Computed values

Compound; Space group; System; Functional; Remark; Result; measured
TmNiAs; F-43m; -; PET-OMat-S (machine-learned potential); -; volume 18.3 Å³/atom; -
Zn2SSe; P3m1, #156; -; GW (G0W0@PBEsol); -; calculated energy band gap 2.61 eV; -
Sr2BiTaO6; R-3; -; PBEsol; -; formation energy per atom -2.61 eV/atom; -
NbHfCN; P4/mmm, #123; -; PBE; -; "resistivity–mean free path product in the basal plane 7.696 10⁻¹⁶ Ω m²; out-of-plane (c-axis) ρλ product 7.301 10⁻¹⁶ Ω m²"; -
Cu3N; Pm-3m; -3.6% uniaxial strain along [001]; r²SCAN; without LO-TO splitting; highest-frequency Γ mode without LO–TO splitting 830 cm-1; Cu3N (cubic anti-ReO3, Pm-3m): highest zone-centre phonon 629.1 cm⁻¹ (film, FTIR reflectivity and transmissivity)
AlGaO3; R3m, #160; [1-100] axis strained uniaxially by -2%; PBE+D3(BJ); -; "unit-cell edge length a 2.979 Å; c-axis lattice parameter 19.98 Å; mass density 4.630 g/cc; average nearest-neighbor distance 1.848 Å; shortest bond length from Ga to its first coordination sphere 1.834 Å; d_max from Ga to its first coordination shell 1.840 Å"; -
AlGaInP3; P3m1, #156; -; PBEsol+D3(BJ); -; directionally averaged hole effective mass (harmonic mean) 0.234 m_0; -
Rb2FBr; P4/mbm, #127; [100] axis strained uniaxially by +1%; PBE; -; "elastic strain energy 0.251 meV per atom; uniaxial stress σ (positive in tension) 0.234 GPa"; -
B2NP; P3m1, #156; -; rev-vdW-DF2; -; volume 10.7 Å³/atom; -
14H-SiC; P3m1; -; LDA; doubtful: it includes the strain energy of another functional's geometry; formation energy per atom -0.24 eV/atom; SiC (phase not stated): formation enthalpy -65.3 kJ/mol (298 K, marked uncertain)
Sb4S3Te3; C2/m, #12; +2% equibiaxial strain in (001), other strain components zero; MACE-MPA-0+D3(BJ) (machine-learned potential); -; "elastic strain energy 4.048 meV per atom; average in-plane stress (σxx + σyy)/2 (tensile > 0) 1.040 GPa"; -
CdZnTe2; P-4m2, #115; under biaxial strain of +3.6% in the (001) plane; LDA; -; "unit-cell edge length a 4.513 Å; c-axis lattice parameter 5.934 Å; mass density 5.949 g/cc; average nearest-neighbor distance 2.669 Å; shortest bond length from Te to its first coordination sphere 2.636 Å; d_max from Te to its first coordination shell 2.768 Å"; -
BaZrO3; Cmmm; on the lattice of PbZrO3; PBEsol; -; "average nearest-neighbor distance 2.248 Å; avg. NN distance at the Ba site (5 neighbors) 2.935 Å"; -
Al3Sc5N8; P-6m2, #187; P-6m2 ordering, 75% unlike pairs; r²SCAN; -; volume 12.2 Å³/atom; -
SnGe2Si5; P3m1; at 4 GPa; GFN1-xTB (tight binding); -; density of states N(E) averaged over approximately EF ± 0.2 eV 0.120 states/eV per atom; -
WN; P63mc, #186; under biaxial strain of +2.4% in the (10-10) plane; PET-OMat-S (machine-learned potential); -; volume 12.3 Å³/atom; unstrained WN (P-6m2): volume 10.23 Å³/atom (diffraction)